First-principles data

r2SCAN gives In2GeS (I-42d, No. 122) a lattice parameter a of 6.010 Å, a c-axis length of 12.32 Å, a crystal density of 4.991 g/cm3 and an average nearest-neighbor distance ⟨dNN⟩ of 2.611 Å.
HSE06 predicts that CuGa3P2Se2 (P-4m2, No. 115) has a lattice parameter a of 3.894 Å, a c-axis length of 11.21 Å, a crystal density of 4.812 g/cm3 and an average nearest-neighbor distance ⟨dNN⟩ of 2.388 Å.
r2SCAN predicts that BaSrHf2O6 (R3) has a lattice parameter a of 5.685 Å, a c-axis length of 16.53 Å, a crystal density of 7.297 g/cm3, an average nearest-neighbor distance ⟨dNN⟩ of 2.151 Å, a minimum first-shell coordination distance d_min of Sr of 2.459 Å and a maximum first-shell bond length around strontium of 2.609 Å.
r2SCAN predicts that PbZn4Te2Se3 (Cm, No. 8) has a lattice parameter a of 21.47 Å, a b-axis lattice constant of 4.224 Å, a c-axis length of 6.162 Å, a crystal density of 5.818 g/cm3, an average nearest-neighbor distance ⟨dNN⟩ of 2.535 Å and a conventional unit cell angle β of 101.1 degrees.
PBEsol predicts that CmPt2 (Fd-3m, No. 227) has a lattice parameter a of 7.629 Å, a crystal density of 19.06 g/cm3 and an average nearest-neighbor distance ⟨dNN⟩ of 2.852 Å.
r2SCAN predicts that PdSbAs (Pmn2_1, No. 31) has a lattice parameter a of 3.951 Å, a b-axis lattice constant of 5.121 Å, a c-axis length of 6.323 Å, a crystal density of 7.868 g/cm3, an average nearest-neighbor distance ⟨dNN⟩ of 2.556 Å and a minimum first-shell coordination distance d_min of Pd of 2.513 Å.
r2SCAN gives InAl2P2Sb (I-4m2) (at 8 GPa) a lattice parameter a of 4.004 Å, a c-axis length of 17.03 Å, a crystal density of 4.289 g/cm3, an average nearest-neighbor distance ⟨dNN⟩ of 2.398 Å, a minimum first-shell coordination distance d_min of In of 2.485 Å and a maximum first-shell bond length around indium of 2.485 Å.
As measured, unstrained PbTe (rock salt, Fm-3m) has a density of 8.2 g/cm³ (300 K). r2SCAN gives PbTe (P6_3/mmc, No. 194) (ε_biax = +2.4% in the (11-20) plane) a lattice parameter a of 4.599 Å, a c-axis length of 8.119 Å, a crystal density of 7.661 g/cm3, an average nearest-neighbor distance ⟨dNN⟩ of 3.312 Å, a minimum first-shell coordination distance d_min of Pb of 3.312 Å and a maximum first-shell bond length around lead of 3.330 Å.
r2SCAN gives ordered Mg0.4Zn0.6O (I-4m2, No. 119) (ε_biax = -1% in the (001) plane) a lattice parameter a of 3.196 Å, a c-axis length of 23.05 Å, a crystal density of 4.580 g/cm3, an average nearest-neighbor distance ⟨dNN⟩ of 1.966 Å, a minimum first-shell coordination distance d_min of Zn of 1.973 Å and a maximum first-shell bond length around zinc of 1.978 Å.
r2SCAN predicts that Li3TaSe2Te2 (Cmm2, No. 35) (-0.75% [010] uniaxial strain) has a lattice parameter a of 8.825 Å, a b-axis lattice constant of 9.387 Å, a c-axis length of 6.447 Å, a crystal density of 3.824 g/cm3, an average nearest-neighbor distance ⟨dNN⟩ of 2.529 Å and a minimum first-shell coordination distance d_min of Li of 2.592 Å.
r2SCAN predicts that PtCuAl4 (R-3m, No. 166) has a lattice parameter a of 4.112 Å, a c-axis length of 20.25 Å, a crystal density of 6.157 g/cm3 and an average nearest-neighbor distance ⟨dNN⟩ of 2.499 Å.
r2SCAN gives PdPtNi2GeSi (P4mm, No. 99) a lattice parameter a of 3.576 Å, a c-axis length of 6.124 Å, a crystal density of 11.02 g/cm3, an average nearest-neighbor distance ⟨dNN⟩ of 2.345 Å, a minimum first-shell coordination distance d_min of Pt of 2.464 Å and a maximum first-shell bond length around platinum of 3.036 Å.
PBEsol gives CuHg2InSe4 (Cm, No. 8) a lattice parameter a of 15.61 Å, a b-axis lattice constant of 4.199 Å, a c-axis length of 7.245 Å, a crystal density of 7.068 g/cm3, an average nearest-neighbor distance ⟨dNN⟩ of 2.507 Å and a conventional unit cell angle β of 117.6 degrees.
HSE06 gives ordered Cs0.5Rb0.5SrAs (P4mm, No. 99) a lattice parameter a of 5.475 Å, a c-axis length of 8.167 Å, a crystal density of 3.686 g/cm3 and an average nearest-neighbor distance ⟨dNN⟩ of 3.265 Å.
r2SCAN gives LiICl2 (P63/mmc) a lattice parameter a of 4.064 Å, a c-axis length of 15.31 Å, a crystal density of 3.105 g/cm3 and an average nearest-neighbor distance ⟨dNN⟩ of 2.597 Å.
When Cs2TiBr6 (Fm-3m) is measured, a = 10.691 Å (powder XRD). HSE06 gives Cs2TiBr6 (Fm-3m, No. 225) a lattice parameter a of 10.96 Å, a crystal density of 4.003 g/cm3 and an average nearest-neighbor distance ⟨dNN⟩ of 2.814 Å.
HSE06 gives wolframite-type ScTaO4 (P2/c) (-0.75% biaxial strain in the (010) plane) a lattice parameter a of 4.765 Å, a b-axis lattice constant of 5.728 Å, a c-axis length of 5.071 Å, a crystal density of 6.959 g/cm3, an average nearest-neighbor distance ⟨dNN⟩ of 1.946 Å and a minimum first-shell coordination distance d_min of Sc of 2.074 Å.
When CuAlO2 (P63/mmc) is measured, a = 2.858, c = 11.293 Å (diffraction). When CuAlO2 (rhombohedral, R-3m) is measured, the density is 5.104 g/cm³ (X-ray). r2SCAN predicts that 2H-CuAlO2 has a lattice parameter a of 2.843 Å, a c-axis length of 11.31 Å, a crystal density of 5.138 g/cm3, an average nearest-neighbor distance ⟨dNN⟩ of 1.875 Å, a minimum first-shell coordination distance d_min of Al of 1.903 Å and a maximum first-shell bond length around aluminum of 1.903 Å.
Experiment gives unstrained SnSb2Te4 (trigonal layered R-3m) a = 4.304, c = 41.739 Å (300 K, hexagonal setting, powder X-ray diffraction). Experiment gives unstrained SnSb2Te4 (trigonal, R-3m) a density of 6.493 g/cm³ (calculated from lattice parameters). r²SCAN+rVV10 predicts that SnSb2Te4 (R-3m, No. 166) (ε_biax = -2.4% in the (0001) plane) has a lattice parameter a of 4.229 Å, a c-axis length of 43.25 Å, a crystal density of 6.491 g/cm3, an average nearest-neighbor distance ⟨dNN⟩ of 3.030 Å, a minimum first-shell coordination distance d_min of Sn of 3.105 Å and a maximum first-shell bond length around tin of 3.105 Å.
r2SCAN predicts that Rb2NaAgTiSe4 (C222, No. 21) (P = 8 GPa) has a lattice parameter a of 6.133 Å, a b-axis lattice constant of 12.65 Å, a c-axis length of 5.773 Å, a crystal density of 4.935 g/cm3, an average nearest-neighbor distance ⟨dNN⟩ of 2.641 Å and a minimum first-shell coordination distance d_min of Se of 2.392 Å.
HSE06 predicts that Mg7Se2Te5 (R3m, No. 160) has a lattice parameter a of 4.464 Å, a c-axis length of 76.74 Å, a crystal density of 3.634 g/cm3, an average nearest-neighbor distance ⟨dNN⟩ of 2.699 Å, a minimum first-shell coordination distance d_min of Mg of 2.576 Å and a maximum first-shell bond length around magnesium of 2.795 Å.
r2SCAN gives NbMo2 (Cmme, No. 67) a lattice parameter a of 3.188 Å, a b-axis lattice constant of 4.541 Å, a c-axis length of 13.56 Å, a crystal density of 9.640 g/cm3 and an average nearest-neighbor distance ⟨dNN⟩ of 2.724 Å.
r2SCAN predicts that ordered Si0.3Ge0.7 (R3m, No. 160) (ε_biax = +1% in the (0001) plane) has a lattice parameter a of 3.999 Å, a c-axis length of 48.30 Å, a crystal density of 4.414 g/cm3, an average nearest-neighbor distance ⟨dNN⟩ of 2.425 Å, a minimum first-shell coordination distance d_min of Ge of 2.399 Å and a maximum first-shell bond length around germanium of 2.453 Å.
rVV10 predicts that Ge5SnS5Te (P3m1, No. 156) (ε_biax = -1.2% in the (0001) plane) has a lattice parameter a of 3.795 Å, a c-axis length of 23.88 Å, a crystal density of 4.291 g/cm3, an average nearest-neighbor distance ⟨dNN⟩ of 2.613 Å, a minimum first-shell coordination distance d_min of Sn of 2.944 Å and a maximum first-shell bond length around tin of 2.944 Å.